DFT results

Formula  Space group  System  observed  Functional  Remark  Result
MgCd3Hg2Se2Te4  P1  -  -  r²SCAN  -  hole effective mass mh* harmonically averaged over directions 0.191 mₑ; ω_max(Γ) of the simulation cell 263.6 cm^-1; E_mix (ref. Cd2HgSeTe2 and Mg2HgSeTe2, both Cm) -2.558 meV atom⁻¹
LiGaTe2  P3m1  -  LiGaTe2 (chalcopyrite, I-42d): band gap = 2.41 eV (single crystal, 298 K)  HSE03  -  calculated band-gap energy 0.19 eV
HfSiO4  Pnc2  same cell size and shape as SiGeO4  -  HSE  -  calculated lowest direct band-gap energy E_dir 6.893 eV
L21 MnFe2Si  -  -  -  r2SCAN+SOC  -  N(E) within ~0.2 eV of EF 0.903 states/eV per atom; largest local magnetic moment (spin contribution) 2.859 μ_B; largest absolute orbital contribution to an atom's magnetic moment 0.020 μ_B
TeS2  C2  +6.75% [001]/[010] shear strain  -  PET-MAD-S 1.6+D3(BJ) (machine-learned potential)  doubtful: it relaxed to a cell whose proportions differ from the given one's by over 8%; without LO-TO splitting  ω_max(Γ) 413 cm^-1
ZrGeO4  Cmmm  external pressure of 6 GPa  ZrGeO4 (I41/a) at ambient pressure: volume = 10.41 Å³/atom (diffraction)  vdW-DF-cx  -  average volume per atom 11.1 Å³ per atom
Mg3Pd6Ag2Au  C2/m  -  -  SevenNet-l3i5 (machine-learned potential)  without LO-TO splitting  ω_max(Γ) 236 cm^-1
B1 TaC  -  -  volume = 11.04 Å³/atom (diffraction)  GGA-PBEsol  -  average volume per atom 11.0 Å³ per atom
RbSbF6  Fm-3m  -  -  DD-PBE0  -  calculated band-gap energy 13.34 eV
TaNbCu3Ag3  P4mm  -  -  PET-OMAD-S (machine-learned potential)  -  lowest zone-center optical phonon frequency (negative if imaginary) 45.04 cm^-1
Y3InO6  R3  -  -  HSEsol  -  bulk elastic modulus 162 GPa
Fr2LuAgI5Br  I4mm  -  -  GGA-PBEsol  -  hole effective mass mh* harmonically averaged over directions 0.503 mₑ; ω_max(Γ) of the simulation cell 161.3 cm^-1; E_mix (ref. Fr2LuAgBr6 and Fr2LuAgI6, both Fm-3m) 3.314 meV atom⁻¹
In6P3As2Sb  Pmm2  -  -  GGA-PBEsol  -  bulk elastic modulus 58 GPa
CaLaYAg  P4mm  -  -  PET-OMat-S (machine-learned potential)  -  bulk elastic modulus 28 GPa
Hg3In3As2PSe3  Cm  +1.5% biaxial strain in the (010) plane  -  r2SCAN+D3(BJ)-ATM  -  average volume per atom 28.6 Å³ per atom
Rb2Se  Fdd2  -  -  r²SCAN  -  direction-averaged optical dielectric constant 3.331; directionally averaged long-wavelength refractive index 1.825
Al6As5Sb  P3m1  -  -  PET-MAD-S 1.6 (machine-learned potential)  -  elastic modulus C44 30.49 GPa; ν_VRH 0.263; Vickers hardness (empirical model) 5.557 GPa; longitudinal wave velocity of the polycrystalline aggregate 5.491 km s⁻¹; shear sound speed (polycrystalline) 3.113 km s⁻¹; θD from elastic constants 357.3 K
Ba4AsSbBr2  P2/m  -  -  HSE  -  average volume per atom 41.0 Å³ per atom
KInO2  P6_3/mmc  +2% biaxial strain parallel to (11-20)  -  DSH  -  calculated band-gap energy 4.94 eV
LiNbO2  R3m  -  -  GGA-PBEsol  -  direction-averaged optical dielectric constant 8.447; directionally averaged long-wavelength refractive index 2.906
VTaP2  P-3m1  -  -  r²SCAN  -  lowest zone-center optical phonon frequency (negative if imaginary) 199.3 cm^-1; ρab (phonon-limited, 300 K) 31.23 μΩ·cm; c-axis resistivity due to electron-phonon scattering at room temperature 32.76 μΩ·cm; λe-ph 0.309; 300 K electron mean free path 5.445 nm
La2NiPd3As4  C222  -  -  optB88-vdW  doubtful: it includes the strain energy of another functional's geometry  E_mix (ref. LaNi2As2 and LaPd2As2, both I4/mmm) 13.09 meV atom⁻¹
TiNbCo2NiAl  C2/m  -  -  vdW-DF-cx  -  N(E) within ~0.4 eV of EF 0.956 states/eV per atom
Pb2HgSeS2  C2/c  -  -  r²SCAN  -  shear sound speed (polycrystalline) 1.418 km s⁻¹; θD from elastic constants 157.3 K